AuAl (P2_1/m, monoclinic) by HSE06 => DOS within ~0.4 eV of E_F 0.187 states/eV per atom
KNaCd2Bi2 (P-3m1) by HSE06 => DOS within ~0.4 eV of E_F 0.076 states/eV per atom
3R-copper aluminum oxide by optB86b-vdW (remark: doubtful: it includes the strain energy of another functional's geometry) => heat of formation -2.28 eV/atom
Hf2B (R-3m, rhombohedral) by PBEsol => atomic volume 15.8 Å³/atom
cubic perovskite yttrium orthoaluminate by evGW0@r2SCAN => calculated bandgap 4.86 eV
Ti2Co2SiGe (Pmc2_1, orthorhombic), (4+4) SL by LDA => DOS within ~0.4 eV of E_F 0.777 states/eV per atom
Co2NiCuAl4 (Pmm2, orthorhombic) by r2SCAN (remark: doubtful: it includes the strain energy of another functional's geometry) => heat of formation -0.51 eV/atom
MgRu2CoC (P4/mmm, tetragonal) by PBEsol => heat of formation 0.02 eV/atom
Ce2IrPtSi2 (Imm2), 1 + 1 superlattice by r2SCAN => heat of formation -1.09 eV/atom
Fe2RuRhPt2 (P4mm, tetragonal), (2+2) SL by PBEsol => heat of formation -0.05 eV/atom
Hf3Zr3MnInBi (P-6, hexagonal), (1+1) SL by r2SCAN => atomic volume 21.5 Å³/atom
Ba2CPNIBr (Pm, monoclinic), (2+2) SL by PBEsol => electron effective mass 1.51 m_e
zinc-blende ZnSe (F-43m) by LDA => atomic volume 21.5 Å³/atom; vs experiment: volume = 22.76 Å³/atom (diffraction)
Ba2ZrTiO6 (Cmcm, orthorhombic), (2+2) SL by HSE06 => atomic volume 13.6 Å³/atom
Ru2SiGe (R-3m, rhombohedral), (4+4) SL by r2SCAN => heat of formation -0.42 eV/atom
SnAu (P6/mmm, hexagonal), (2+2) SL by r2SCAN => calculated bandgap 0.00 eV; vs experiment: SnAu (B8_1, P63/mmc): band gap = 0 eV (a metal, no gap)
Al2SbAs (Cmmm), 1 + 1 superlattice by PBEsol => atomic volume 27.2 Å³/atom
Ag4Si2TeSSe4 (Pmc21), 2 + 2 superlattice by PBEsol (remark: doubtful: the gap is so narrow that the bands may be inverted) => hole effective mass m_h* harmonically averaged over directions 0.533 m_e
Mg2YLuAu4Zn4 (P2/m, monoclinic), (1+1) SL by r2SCAN => heat of formation -0.60 eV/atom
zinc blende cadmium selenide by r2SCAN => atomic volume 28.7 Å³/atom; vs experiment: CdSe (P63mc): volume = 28.05 Å³/atom (diffraction)
SnGeSe4 (P2221), 2 + 2 superlattice by HSE06 => calculated bandgap 2.46 eV
CuAgSc2S4 (I-4), 1 + 1 superlattice by r2SCAN => median energy of optical excitations 4.512 eV
NbCoSi (F-43m) by MS-B86bl => atomic volume 14.6 Å³/atom
RhCu4 (I4/m, tetragonal) by PBEsol+DMFT => largest local d moment surviving at long times in the paramagnet 0.093 μB, largest instantaneous d-shell moment m_inst 1.097 μB, mass enhancement factor 1.109